{"compound": "Ca2 Ge1 O4", "space_group": "Fddd", "system": "B-for-Ge substitution (B_Ge), 1 out of 4", "method": "r²SCAN", "lattice constant a [angstrom]": 6.219, "unit-cell parameter b [angstrom]": 9.959, "lattice constant c [angstrom]": 12.17, "average nearest-neighbor distance at the 4-coordinate dopant site [angstrom]": 1.488, "relative variation of the volume per atom [%]": -3.387}
{"compound": "Ag1 Cr1 S4 Ti1", "space_group": "P2/m", "system": "Mg-for-Ag substitution (Mg_Ag) (site 1 of 2), 1 out of 4", "method": "GGA-PBEsol", "lattice constant a [angstrom]": 5.855, "unit-cell parameter b [angstrom]": 3.412, "lattice constant c [angstrom]": 12.28, "average nearest-neighbor distance at the 6-coordinate dopant site [angstrom]": 2.582, "relative variation of the volume per atom [%]": -0.981}
{"compound": "r-TiAl₂", "system": "Co-for-Ti substitution (Co_Ti), 1 out of 8", "method": "GGA-PBEsol", "lattice constant a [angstrom]": 3.918, "lattice constant c [angstrom]": 23.89, "average nearest-neighbor distance at the 12-coordinate dopant site [angstrom]": 2.775, "relative variation of the volume per atom [%]": -1.762}
{"compound": "Ba1 Ga2 Pt2", "system": "(100)-oriented slab, with a thickness of about 9 Å", "method": "GGA-PBEsol", "lattice constant a [angstrom]": 4.444, "unit-cell parameter b [angstrom]": 10.35, "⟨dNN⟩ [angstrom]": 2.642, "vertical distance between the top and bottom atoms [angstrom]": 6.957}
{"compound": "Mg5 O6 V1", "space_group": "C2/m", "system": "F-for-O substitution (F_O) (site 2 of 2), 1 out of 18", "method": "HSE", "lattice constant a [angstrom]": 5.203, "unit-cell parameter b [angstrom]": 9.044, "lattice constant c [angstrom]": 5.178, "average nearest-neighbor distance at the 6-coordinate dopant site [angstrom]": 2.231, "relative variation of the volume per atom [%]": 1.843}
{"compound": "Ag1 Al3 Ba2 Zn4", "space_group": "P4̄m2", "method": "r²SCAN", "lattice constant a [angstrom]": 4.642, "lattice constant c [angstrom]": 10.56}
{"compound": "Ir2 Mn1 V1", "space_group": "P4/mmm", "system": "Ni-for-Ir substitution (Ni_Ir), 1 out of 16", "method": "r²SCAN", "remark": "doubtful", "lattice constant a [angstrom]": 3.855, "lattice constant c [angstrom]": 3.632, "average nearest-neighbor distance at the 12-coordinate dopant site [angstrom]": 2.651, "relative variation of the volume per atom [%]": -0.661}
{"compound": "cubic AlSb", "system": "As-for-Al substitution (As_Al), 1 out of 27", "method": "r²SCAN", "lattice constant a [angstrom]": 6.188, "average nearest-neighbor distance at the 4-coordinate dopant site [angstrom]": 2.790, "relative variation of the volume per atom [%]": 0.506}
{"compound": "Sr2Ir4SnSb3", "space_group": "P-4m2", "method": "r²SCAN", "lattice constant a [angstrom]": 4.487, "lattice constant c [angstrom]": 10.90}
{"compound": "Ag3 Al4 Ba2 Ga1", "space_group": "C222", "system": "La-for-Ba substitution (La_Ba), 1 out of 6", "method": "r²SCAN", "lattice constant a [angstrom]": 6.425, "unit-cell parameter b [angstrom]": 6.471, "lattice constant c [angstrom]": 11.08, "average nearest-neighbor distance at the 16-coordinate dopant site [angstrom]": 3.483, "relative variation of the volume per atom [%]": -1.786}
{"compound": "Cd5 S1 Te6 Zn2", "space_group": "P1", "system": "As-for-Te substitution (As_Te) (site 6 of 6), 1 out of 12", "method": "r²SCAN", "lattice constant a [angstrom]": 4.411, "unit-cell parameter b [angstrom]": 7.676, "lattice constant c [angstrom]": 13.48, "average nearest-neighbor distance at the 4-coordinate dopant site [angstrom]": 2.511, "relative variation of the volume per atom [%]": -1.843}
{"compound": "Ba1 H1 I1 Se1", "space_group": "Cmc2₁", "method": "r²SCAN", "lattice constant a [angstrom]": 5.452, "unit-cell parameter b [angstrom]": 9.436, "lattice constant c [angstrom]": 11.15, "volumetric mass density [g/cc]": 3.985, "⟨dNN⟩ [angstrom]": 2.401, "I–neighbour distance averaged over the 13 closest atoms [angstrom]": 3.864}
{"compound": "HfMoN2", "space_group": "P312", "method": "r²SCAN", "lattice constant a [angstrom]": 5.116, "lattice constant c [angstrom]": 5.775}
{"compound": "N5 Ta1 Ti2 W2", "space_group": "P3m1", "system": "C-for-N substitution (C_N) (next to 3 Ta and 3 Ti), 1 out of 20", "method": "r²SCAN", "lattice constant a [angstrom]": 2.897, "lattice constant c [angstrom]": 13.97, "average nearest-neighbor distance at the 6-coordinate dopant site [angstrom]": 2.177, "relative variation of the volume per atom [%]": 0.354}
{"compound": "YPdGe2", "space_group": "P21/m", "method": "r²SCAN", "lattice constant a [angstrom]": 4.040, "unit-cell parameter b [angstrom]": 4.276, "lattice constant c [angstrom]": 9.205, "volumetric mass density [g/cc]": 7.289, "⟨dNN⟩ [angstrom]": 2.634, "cell angle beta (conventional cell) [degrees]": 102.7}
{"compound": "Bi1 Ni2 Sb1 Sc2", "space_group": "R3m", "method": "r²SCAN", "lattice constant a [angstrom]": 4.346, "lattice constant c [angstrom]": 21.33}
{"compound": "Al5 As6 Ga1", "space_group": "Pmm2", "method": "GGA-PBEsol", "lattice constant a [angstrom]": 4.019, "unit-cell parameter b [angstrom]": 12.06, "lattice constant c [angstrom]": 5.669}
{"compound": "MgMnC2O6", "space_group": "R-3", "method": "r²SCAN", "lattice constant a [angstrom]": 4.703, "lattice constant c [angstrom]": 15.26}
{"compound": "ScRh4In3", "space_group": "C2/m", "method": "r²SCAN", "lattice constant a [angstrom]": 7.853, "unit-cell parameter b [angstrom]": 4.533, "lattice constant c [angstrom]": 7.822, "volumetric mass density [g/cc]": 10.14, "⟨dNN⟩ [angstrom]": 2.752, "Rh–neighbour distance averaged over the 8 closest atoms [angstrom]": 2.772}
{"compound": "Cd2 Mg1 S1 Se2", "space_group": "Cm", "system": "Br-for-Se substitution (Br_Se) (site 4 of 4), 1 out of 12", "method": "r²SCAN", "lattice constant a [angstrom]": 15.65, "unit-cell parameter b [angstrom]": 4.255, "lattice constant c [angstrom]": 10.18, "average nearest-neighbor distance at the 4-coordinate dopant site [angstrom]": 2.875, "relative variation of the volume per atom [%]": 1.886}
{"compound": "B2 Ca1 O6 Si1", "space_group": "R3̄", "system": "Ga-for-B substitution (Ga_B), with 12.5% gallium", "method": "r²SCAN", "lattice constant a [angstrom]": 4.667, "lattice constant c [angstrom]": 15.45, "average nearest-neighbor distance at the 3-coordinate dopant site [angstrom]": 1.807, "relative variation of the volume per atom [%]": 2.779}
{"compound": "F3 Na1", "space_group": "R3̄m", "system": "O-for-F substitution (O_F) (4-fold site), 1 out of 24", "method": "r²SCAN", "lattice constant a [angstrom]": 3.617, "lattice constant c [angstrom]": 15.99, "mean distance between the dopant and the closest atom [angstrom]": 1.367, "relative variation of the volume per atom [%]": 1.391}
{"compound": "Bi3 S1 Te2", "space_group": "P3̄m1", "method": "r²SCAN+D3(BJ)", "lattice constant a [angstrom]": 4.323, "lattice constant c [angstrom]": 23.79, "lab value": "a = 4.316, c = 23.43 Å (sulphotsumoite)"}
{"compound": "HfNb5C3N3", "space_group": "P3m1", "method": "r²SCAN", "lattice constant a [angstrom]": 3.066, "lattice constant c [angstrom]": 16.41}
{"compound": "enargite-type Cu₃PSe₄", "system": "Bi-for-P substitution (Bi_P), 1 out of 4", "method": "r²SCAN", "lattice constant a [angstrom]": 7.779, "unit-cell parameter b [angstrom]": 6.747, "lattice constant c [angstrom]": 6.446, "average nearest-neighbor distance at the 4-coordinate dopant site [angstrom]": 2.686, "relative variation of the volume per atom [%]": 3.668}
{"compound": "Ir2 Sn1 U2", "space_group": "P4/mbm", "method": "GGA-PBEsol", "lattice constant a [angstrom]": 7.579, "lattice constant c [angstrom]": 3.490, "volumetric mass density [g/cc]": 16.22, "⟨dNN⟩ [angstrom]": 2.782, "shortest interatomic distance [angstrom]": 2.739}
{"compound": "IrRh6Pd", "space_group": "P4/mmm", "system": "Co substituting for Pd, 1 in 4", "method": "r²SCAN", "lattice constant a [angstrom]": 3.807, "lattice constant c [angstrom]": 7.626, "average nearest-neighbor distance at the 12-coordinate dopant site [angstrom]": 2.675, "relative variation of the volume per atom [%]": -0.680}
{"compound": "Ge1 Hf1 O8 Sn2", "space_group": "Cm", "method": "HSE", "lattice constant a [angstrom]": 14.68, "unit-cell parameter b [angstrom]": 3.122, "lattice constant c [angstrom]": 10.38}
{"compound": "Co2 Ta1", "space_group": "Fd3̄m", "system": "Sc-for-Ta substitution (Sc_Ta), 1 out of 8", "method": "GGA-PBEsol", "lattice constant a [angstrom]": 6.656, "average nearest-neighbor distance at the 16-coordinate dopant site [angstrom]": 2.815, "relative variation of the volume per atom [%]": 0.578}
{"compound": "rocksaline MgWN₂", "method": "r²SCAN", "lattice constant a [angstrom]": 2.913, "lattice constant c [angstrom]": 10.56, "volumetric mass density [g/cc]": 10.10, "⟨dNN⟩ [angstrom]": 2.133, "Mg–neighbour distance averaged over the 6 closest atoms [angstrom]": 2.149, "lab value": "a = 2.911, c = 10.586 Å (laboratory powder XRD)"}
{"compound": "Cu1 La2 S5 Sb1", "space_group": "Ima2", "system": "Bi-for-Sb substitution (Bi_Sb), 1 out of 4", "method": "r²SCAN", "lattice constant a [angstrom]": 13.32, "unit-cell parameter b [angstrom]": 7.617, "lattice constant c [angstrom]": 7.716, "average nearest-neighbor distance at the 4-coordinate dopant site [angstrom]": 2.687, "relative variation of the volume per atom [%]": 0.358}
{"compound": "S4 V3", "space_group": "P6₃/m", "system": "Br-for-S substitution (Br_S) (4-fold site), with 6.25% bromine", "method": "r²SCAN", "lattice constant a [angstrom]": 9.181, "lattice constant c [angstrom]": 3.233, "average nearest-neighbor distance at the 4-coordinate dopant site [angstrom]": 2.601, "relative variation of the volume per atom [%]": 1.288}